DFT results

Crystal, Space group, System, Theory, Remark, Result, experimental value
ordered Sn0.3Si0.7, R3m, -, DFT-LDA, -, frequency of the lowest Γ-point optical mode (negative values denote imaginary frequencies) 46.81 cm-1, -
TaNbO5, Pm, -, DFT-LDA, doubtful, hole effective mass mh* harmonically averaged over directions 2.138 m₀, -
HfWV2O8, Cmmm, spins alternating (110) planes, DFT (PBE), -, computed band gap 0.00 eV, -
Ta5CAs4, R-3m, at p = 3 GPa, SevenNet-0 (machine-learned potential), -, volume per atom 15.8 Å³ per atom, -
LuYIn4Ga2, Pmm2, +3% (001) biaxial strain, r2SCAN meta-GGA, -, density of states within about 0.2 eV of the Fermi energy 0.403 states/eV per atom, -
WReTe4, P-6m2, at p = 0.5 GPa, rVV10, -, volume per atom 26.5 Å³ per atom, -
PtPdNi2Si4, Pm, -, DFT (PBE), -, density of states within about 0.2 eV of the Fermi energy 0.300 states/eV per atom, -
Cs2SnBr2I4, Imm2, -1.6% [001] uniaxial strain, PET-OMAD-S (machine-learned potential), -, volume per atom 40.3 Å³ per atom, -
AlBN2, P-4m2, "-3.6% equibiaxial strain in (001), other strain components zero", DFT-LDA, -, strain-induced change in total energy 44.05 meV per atom; mean in-plane stress σ∥ (positive = tensile) -26.51 GPa, -
ordered InGa0.5Al0.5O3, P-6m2, +1.6% [0001] uniaxial strain, MACE-MPA-0+D3(BJ) (machine-learned potential), -, volume per atom 11.5 Å³ per atom, -
ordered Ge0.5Si2.5N4, Pm, -4.5% (001) biaxial strain, PET-MAD-S 1.6 (machine-learned potential), -, strain-induced change in total energy 64.47 meV per atom; mean in-plane stress σ∥ (positive = tensile) -22.70 GPa, -
In3AlN4, Pm, "+3% biaxial strain in the (001) plane, other dimensions held", GFN1-xTB (tight binding), -, strain-induced change in total energy 15.67 meV per atom; mean in-plane stress σ∥ (positive = tensile) 4.898 GPa, -
SiO2, Fd-3m, -, MACE-MPA-0+D3(BJ) (machine-learned potential), -, enthalpy of formation -2.96 eV per atom, "formation enthalpy = -905.49 kJ/mol (β-cristobalite, 298 K)"
wurtzite GaN, P63mc, +2% biaxial strain in the (0001) plane, GFN1-xTB (tight binding), -, strain-induced change in total energy 6.725 meV per atom; mean in-plane stress σ∥ (positive = tensile) 3.998 GPa, -
In3Ga2AlN6, P3m1, -1.5% [11-20] uniaxial strain, DFT (PBEsol), -, average lateral strain 0.409 %, -
HfWTi2O8, Imm2, -2.4% [010] uniaxial strain, r2SCAN meta-GGA, "doubtful: the average over energy may be far from the value at the Fermi level itself, and can even change the other way", density of states within about 0.4 eV of the Fermi energy 0.284 states/eV per atom; spin polarization P close to the Fermi level 71.58 %, -
ordered Ga0.5Al0.5N, P3m1, +2% (11-20) biaxial strain, DFT (PBE), -, strain-induced change in total energy 10.24 meV per atom; mean in-plane stress σ∥ (positive = tensile) 7.476 GPa, -
In2SbI, P-6m2, -, rev-vdW-DF2, -, computed band gap 0.00 eV, -
ZrMo3N4, P-3m1, at 6 GPa, rev-vdW-DF2, -, density of states within about 0.2 eV of the Fermi energy 0.383 states/eV per atom, -
ordered HfVSi1.5Ge0.5, Pm, -, r²SCAN+rVV10, -, density of states within about 0.2 eV of the Fermi energy 0.492 states/eV per atom, -
VCr2N3, R32, cell parameters taken from VW2N3, TPSS, -, computed band gap 0.00 eV, -
alpha-berlinite (AlPO4), -, shear strain of +2.4% between the [1-100] and [11-20] directions, optB88-vdW, -, computed band gap 5.59 eV, unstrained AlPO4 (phase not stated): optical gap = 8.1 eV
LuYTi2O6, P4/mmm, cell parameters taken from LuYAl2O6, PW91, -, density of states within about 0.2 eV of the Fermi energy 0.318 states/eV per atom, -
ordered Sn0.5Ge0.125Si0.375, Pm, -, PW91, doubtful: it includes the strain energy of another functional's geometry, enthalpy of formation 0.14 eV per atom, -
4H-C, -, -, RPBE, -, volume per atom 5.8 Å³ per atom, "C (Fd-3m): volume = 5.67 Å³/atom (323 K, diffraction)"
CoFe2Ni, P4mm, -, PET-OMat-S (machine-learned potential), -, c11 300.9 GPa; c12 68.64 GPa; c13 131.2 GPa; c33 253.8 GPa; c44 65.37 GPa, -
CaTiO3, Amm2, -, DFT (PBEsol), -, "one-third of the trace of the high-frequency dielectric tensor 5.587; n_avg (long-wavelength limit, mean over directions) 2.364", "CaTiO3 (Pnma): electronic permittivity = 6 (from n squared), refractive index = 2.35 (average index)"
hcp Hf, P63/mmc, -, DFT (PBEsol), -, c13 78.60 GPa; c33 214.1 GPa; c44 51.66 GPa; ν_VRH 0.300; longitudinal sound speed in the polycrystalline material 3.795 km s⁻¹; shear sound speed (polycrystalline) 2.027 km s⁻¹, "C13 = 66 GPa (experimental value quoted from Landolt-Börnstein), C33 = 204.4 GPa (single crystal), C44 = 55.7 GPa (single crystal, 300 K), Poisson's ratio = 0.289 (hcp), longitudinal speed of sound = 3671 m/s, or 3.671 km/s (hcp, 293 K), transverse speed of sound = 2000 m/s, or 2 km/s (hcp)"
ordered PbZr0.5Ti0.5Se3, Cm, -, DFT (PBEsol), without LO-TO splitting, highest optical phonon frequency at Γ 346 cm-1, -
In6As3SbP2, P31m, -3% [0001] uniaxial strain, DFT (PBEsol), -, cell parameter a 7.492 Å; c-axis lattice parameter 6.842 Å; ρ_calc 5.479 g cm⁻³; nearest-neighbor distance averaged over all atoms 2.584 Å; shortest As–neighbor distance in the first coordination shell 2.612 Å; maximum distance from As to its first-shell neighbors 2.630 Å, -
AuTe2I, Pmma, +1% uniaxial strain along [001], r2SCAN meta-GGA, -, volume per atom 32.0 Å³ per atom, unstrained AuTe2I (Pmma): volume = 30.24 Å³/atom (diffraction)
ordered GaP0.5Sb0.5, P-4m2, -, PET-OMat-S (machine-learned potential), -, "c44 43.45 GPa; ν_VRH 0.233; theoretical Vickers hardness (Hv, empirical model) 5.477 GPa; longitudinal sound speed in the polycrystalline material 4.658 km s⁻¹; shear sound speed (polycrystalline) 2.748 km s⁻¹; Debye temperature derived from elastic moduli 309.0 K", -